Simulation summary

## AgNCO (space group Cmcm), ε_biax = +2% in the (100) plane
HSE06+D3 results
remark: doubtful: it relaxed to a cell whose proportions differ from the given one's by over 8%
calculated bandgap: 3.43 eV
experimental value: unstrained AgNCO (Cmcm): optical gap = 4.0 eV (optical)

## In2RbKAs2O (space group Cm), [010]–[100] shear strain: +1.5%
r2SCAN+rVV10 results
calculated bandgap: 1.26 eV

## Ga2Cu2Se3S (space group C2), P = 4 GPa
B1WC results
calculated bandgap: 1.75 eV
experimental value: CuGaS0.5Se1.5 (alloy, I-42d) at ambient pressure: optical gap = 1.67 eV (absorption)

## InCoMn2 (space group F-43m), ε_biax = -1% in the (111) plane
LDA results
remark: not the ground state
calculated bandgap: 0.00 eV

## inverse Heusler Mn2CoSi (space group F-43m)
LDA results
calculated bandgap: 0.00 eV

## NbGaO4 (space group F-43m), uniaxial strain ε = +0.75% along [110]
HSE06 results
calculated bandgap: 6.56 eV

## Zn2SrCs2S4 (space group C2/m)
HSE12 results
calculated bandgap: 3.76 eV

## Cs3NaAu4 (space group Pm-3m)
mBJ results
calculated bandgap: 1.70 eV

## Cu2Ga2Se3Te (space group C2)
r2SCAN0 results
calculated bandgap: 2.18 eV

## Zn3GaHf2 (space group R-3m)
MS2 results
calculated bandgap: 0.00 eV

## Al4N3As (space group Pmm2), constrained to the Ga4N3As lattice
HSE12s results
calculated bandgap: 0.00 eV

## MgHg3Te4 (space group P-43m)
SG4 results
remark: doubtful: the gap is so narrow that the bands may be crossed or inverted
calculated bandgap: 0.02 eV